{"formula": "GaSe", "sg": "P3m1", "xc": "HSE06 hybrid DFT", "calculated smallest direct band-gap energy Eg,dir [eV]": 1.79, "observed": "GaSe (phase not stated): smallest direct gap 2.13 eV (single crystal, 10 K, direct, at zone centre, n=1 exciton energy plus binding energy, excitonic reflection spectrum)"}
{"formula": "AlNSCl3", "sg": "C2/m", "xc": "HSE06+D3", "calculated smallest direct band-gap energy Eg,dir [eV]": 3.10, "D_calc [g/cc]": 2.00, "energy above the convex hull of competing phases [meV atom⁻¹]": 254}
{"formula": "Sn2RbIBr4", "sg": "I4/mcm", "xc": "HSE06 hybrid DFT", "calculated smallest direct band-gap energy Eg,dir [eV]": 2.66}
{"formula": "Li2GeTeO6", "sg": "R3", "xc": "HSE06 hybrid DFT", "calculated smallest direct band-gap energy Eg,dir [eV]": 5.47, "bandgap calculated with spin–orbit coupling (SOC) [eV]": 5.26, "observed": "band gap 4.65 eV (powder, diffuse reflectance)"}
{"formula": "Sn3SrSe4", "sg": "R3m", "xc": "HSE06 hybrid DFT", "calculated smallest direct band-gap energy Eg,dir [eV]": 0.41}
{"formula": "Rb2LiBiF6", "sg": "P4/mmm", "xc": "HSE06 hybrid DFT", "calculated smallest direct band-gap energy Eg,dir [eV]": 5.85, "D_calc [g/cc]": 4.89, "energy above the convex hull of competing phases [meV atom⁻¹]": 97}
{"formula": "KRbAsP2", "sg": "Fmmm", "xc": "HSE06 hybrid DFT", "calculated smallest direct band-gap energy Eg,dir [eV]": 1.18}
{"formula": "CuMgSb", "sg": "F-43m", "xc": "HSE06 hybrid DFT", "calculated smallest direct band-gap energy Eg,dir [eV]": 1.70}
{"formula": "U2Tl2O7", "sg": "C2/m", "xc": "HSE06 hybrid DFT", "calculated smallest direct band-gap energy Eg,dir [eV]": 3.14}
{"formula": "RaLiF3", "sg": "Pm-3m", "xc": "HSE06 hybrid DFT", "calculated smallest direct band-gap energy Eg,dir [eV]": 9.10, "bandgap calculated with spin–orbit coupling (SOC) [eV]": 8.90}
{"formula": "PdO2", "sg": "Pnnm", "xc": "HSE06 hybrid DFT", "calculated smallest direct band-gap energy Eg,dir [eV]": 1.88}
{"formula": "AgBe2InTe4", "sg": "I-4", "xc": "HSE06 hybrid DFT", "calculated smallest direct band-gap energy Eg,dir [eV]": 1.64}
{"formula": "GaTeCl", "sg": "Pnnm", "xc": "HSE06 hybrid DFT", "calculated smallest direct band-gap energy Eg,dir [eV]": 2.98}
{"formula": "HgAl2S4", "sg": "Fd-3m", "xc": "HSE06 hybrid DFT", "calculated smallest direct band-gap energy Eg,dir [eV]": 2.37}
{"formula": "As2SO6", "sg": "P21212", "xc": "HSE06 hybrid DFT", "calculated smallest direct band-gap energy Eg,dir [eV]": 6.02}
{"formula": "GeNCl", "sg": "Pca21", "xc": "HSE06 hybrid DFT", "calculated smallest direct band-gap energy Eg,dir [eV]": 4.58}
{"formula": "LaSbSiO6", "sg": "P312", "xc": "HSE06 hybrid DFT", "calculated smallest direct band-gap energy Eg,dir [eV]": 5.97}
{"formula": "Li2CaTe2", "sg": "P-3m1", "xc": "HSE06 hybrid DFT", "calculated smallest direct band-gap energy Eg,dir [eV]": 3.95}
{"formula": "MnLiSb", "sg": "P-3m1", "xc": "r2SCAN meta-GGA", "calculated smallest direct band-gap energy Eg,dir [eV]": 1.16}
{"formula": "BN", "sg": "P63/mmc", "xc": "HSE06 hybrid DFT", "calculated smallest direct band-gap energy Eg,dir [eV]": 6.12, "D_calc [g/cc]": 1.90, "observed": "density 2.25 g/cm³ (graphite-like, crystal specific gravity); BN (hexagonal layered, P63/mmc): smallest direct gap 6.36 eV (film, 300 K, photocurrent excitation spectroscopy)"}
{"formula": "ZnLiRbS2", "sg": "I-4m2", "xc": "r2SCAN meta-GGA", "calculated smallest direct band-gap energy Eg,dir [eV]": 3.13}
{"formula": "InBiSe2S", "sg": "R3m", "xc": "HSE06 hybrid DFT", "calculated smallest direct band-gap energy Eg,dir [eV]": 1.32}
{"formula": "CrBa2Se2Br2", "sg": "I4/mmm", "xc": "HSE06 hybrid DFT", "calculated smallest direct band-gap energy Eg,dir [eV]": 2.24}
{"formula": "BaGeTeS", "sg": "Pmn21", "xc": "HSE06 hybrid DFT", "calculated smallest direct band-gap energy Eg,dir [eV]": 1.35}
{"formula": "HgBiAgBr6", "sg": "R3", "xc": "HSE06 hybrid DFT", "calculated smallest direct band-gap energy Eg,dir [eV]": 3.21}
{"formula": "SnHgAg2Te4", "sg": "I-4", "xc": "HSE06 hybrid DFT", "calculated smallest direct band-gap energy Eg,dir [eV]": 0.50}
{"formula": "Ag3Y3Sb4", "sg": "I-43d", "xc": "r2SCAN meta-GGA", "calculated smallest direct band-gap energy Eg,dir [eV]": 0.84}
{"formula": "PtRb2H3I3", "sg": "P31m", "xc": "HSE06 hybrid DFT", "calculated smallest direct band-gap energy Eg,dir [eV]": 4.22}
{"formula": "LiSbS2", "sg": "P21/m", "xc": "r2SCAN meta-GGA", "calculated smallest direct band-gap energy Eg,dir [eV]": 0.75}
{"formula": "LaB3N4", "sg": "P-6m2", "xc": "HSE06 hybrid DFT", "calculated smallest direct band-gap energy Eg,dir [eV]": 2.70}
{"formula": "AgScS2", "sg": "Fd-3m", "xc": "HSE06 hybrid DFT", "calculated smallest direct band-gap energy Eg,dir [eV]": 2.74, "D_calc [g/cc]": 4.63}
{"formula": "ZrCuTlS3", "sg": "Cmcm", "xc": "HSE06 hybrid DFT", "calculated smallest direct band-gap energy Eg,dir [eV]": 1.60, "bandgap calculated with spin–orbit coupling (SOC) [eV]": 1.57, "D_calc [g/cc]": 5.75, "energy above the convex hull of competing phases [meV atom⁻¹]": -23}